Computed values

crystal, space group, case, measured, method, remark, result
Hg2PbTe4Zn, "P3m1, #156", -, -, r²SCAN, -, volume 36.2 Å³ per atom
Br3CsSn, "I4/mcm, #140", -, -, DFT-LDA, -, lowest optical phonon at the zone centre (negative if imaginary) 11.00 cm⁻¹
ReO3-type O3W, -, +2.4% biaxial strain in the (111) plane, "unstrained O3W (P21/c): smallest direct gap 3.5 eV (direct optical gap, photoelectrochemical)", PBEsol+SOC, -, calculated smallest direct gap 1.224 eV
Ag2NiO4Pd, "P2/m, #10", "+2% biaxial strain in the (001) plane, other dimensions held", -, r²SCAN, doubtful: the gap is so narrow that the bands may be crossed or inverted, calculated smallest direct gap 0.571 eV
Sc3AlO, Pm-3m, -, -, WC, -, formation energy -1.55 eV per atom
AlMg6Si, "P4/mmm, #123", -, -, r²SCAN, "doubtful: the k-mesh, or the interpolation on it, may be too coarse", density of states within about 0.2 eV of the Fermi level 0.380 states/eV per atom
Ga2LaPdSi, "Imm2, #44", -, -, HSE, -, lowest optical phonon at the zone centre (negative if imaginary) 53.56 cm⁻¹
Al2NP, "Pmc21, #26", "-3% biaxial strain in the (010) plane, other dimensions held", -, ωB97X, -, calculated smallest direct gap 6.397 eV
NaCuC2, P4/mmm, -, -, GGA-PBEsol, -, mean electron effective mass 0.33 electron masses
Ag2PdPt5, Amm2, -, -, EAM (force field), -, shear modulus (Hill average) 57.81 GPa; Young's modulus (Hill average) 160.2 GPa; highest zone-centre vibration of the computed cell 209.6 cm⁻¹; energy of mixing from Ag3Pt5 and Pd3Pt5 in the Amm2 structure 0.623 meV/atom; Poisson's ratio (Hill average) 0.385; longitudinal speed of sound in a polycrystal 4.176 km/s
In3GaSbAs3, R3m, -, -, r²SCAN, -, formation energy -0.36 eV per atom
Al2GaP3, "P3m1, #156", at 8 GPa, -, r²SCAN, -, change in volume -7.269 %
Ga3N2P, "P31m, #157", -, -, r2SCANh, -, calculated smallest direct gap 1.101 eV
zinc-blende BeO, -, "+3% biaxial strain in the (001) plane, other dimensions held", "unstrained BeO (wurtzite, P63mc): band gap 10.6 eV", HSE, -, calculated smallest direct gap 8.743 eV
BiFe2O8Sb, "Immm, #71", "+2.4% uniaxial strain along [100], other dimensions held", -, HSE, -, "calculated smallest direct gap 1.963 eV; largest spin moment on one atom 4.219 μB; energy relative to the unstrained cell 8.290 meV/atom; uniaxial stress, positive in tension 9.417 GPa"
Rb2SrMgBi2, P-4m2, -, -, PBE0, without LO-TO splitting, highest zone-center phonon frequency 180 cm⁻¹
AlAs3In3Sb, "Pmm2, #25", at 1.5 GPa, -, HSE, -, lattice constant a 4.280 Å; lattice constant b 8.591 Å; lattice constant c 6.026 Å; density 5.380 g/cm³; mean distance to the nearest neighbour 2.567 Å; shortest distance from As to its first shell of neighbours 2.465 Å
A15 V3Sn, Pm-3n, -0.5% uniaxial strain along [110], -, GGA-PBEsol, -, "density of states within about 0.2 eV of the Fermi level 1.594 states/eV per atom; energy relative to the unstrained cell -0.127 meV/atom; uniaxial stress, positive in tension 0.167 GPa"
GaNaRh, "P4/nmm, #129", -, -, r²SCAN, -, elastic constant C33 43.98 GPa; elastic constant C44 4.92 GPa; Poisson's ratio (Hill average) 0.297
La4CSeS2, P2/m, -, -, LAK, doubtful: it includes the strain energy of another functional's geometry, formation energy -1.82 eV per atom
Cl4Cu2KTl, "I222, #23", -, -, DFT-LDA, -, hole mass (harmonic mean over directions) 1.594 m_e
InLaSrZn, "F-43m, #216", -, -, sX-LDA, -, density of states within about 0.2 eV of the Fermi level 0.618 states/eV per atom; mean Fermi velocity 3.820 10⁵ m/s
O8Sr3V2, "R-3m, #166", -2.4% biaxial strain in the (0001) plane, "unstrained O8Sr3V2 (trigonal R-3m): a = 5.622, c = 20.115 Å (300 K, powder XRD)", r²SCAN, -, lattice constant a 5.475 Å; lattice constant c 20.43 Å; density 4.628 g/cm³; mean distance to the nearest neighbour 1.884 Å; shortest distance from V to its first shell of neighbours 1.700 Å; longest distance from V to its first shell of neighbours 1.703 Å
Al4CoNi, "P4/mmm, #123", -, -, HSE, -, volume 14.8 Å³ per atom